Calculated properties

CHGNet 0.3.0+D3(BJ) (machine-learned potential) gives YAuO₂ (space group P6₃/mmc) (-0.5% biaxial strain in the (0001) plane) an atomic volume of 16.3 Å³ per atom. HSE06 hybrid DFT predicts that KCdCrBr6 (space group P312) has an atomic volume of 33.6 Å³ per atom. r²SCAN-L predicts that Hf₂Mn₃Ga (space group R3̄m) (at 20 GPa) has an atomic volume of 13.2 Å³ per atom. PET-MAD-S 1.6 (machine-learned potential) predicts that Sr₆AsP₂At₃ (space group C2/m) (+1% uniaxial strain along [100]) has an atomic volume of 37.4 Å³ per atom. r2SCAN meta-GGA predicts that NiPtBi₃ (space group P2₁/m) has an atomic volume of 23.5 Å³ per atom. r²SCAN+rVV10 gives YPd2Ge2 (space group P4/nmm) an atomic volume of 18.1 Å³ per atom. GGA-PBEsol predicts that Ni₃In₂Se₂ (space group R3̄m) (+2% biaxial strain in the (0001) plane) has an atomic volume of 17.0 Å³ per atom. rev-vdW-DF2 predicts that TaSn₂PtS₈ (space group P2/m) has an atomic volume of 21.3 Å³ per atom. GGA-PBEsol gives AgIn₃Sb₃ (space group I4mm) (at 6 GPa) an atomic volume of 22.5 Å³ per atom. r2SCAN meta-GGA predicts that Pb2HgSeTe2 (space group I4/mmm) has an atomic volume of 32.3 Å³ per atom. MACE-MPA-0 (machine-learned potential) gives Ru₄Si₃Ge (space group R3) (+2.4% uniaxial strain along [1-100]) an atomic volume of 13.7 Å³ per atom. HSE06 hybrid DFT gives tetragonal CaTiO₃ (+0.8% uniaxial strain along [100]) an atomic volume of 11.2 Å³ per atom. Experimentally, unstrained CaTiO3 (I4/mcm) has a volume of 11.76 Å³/atom (298 K, diffraction).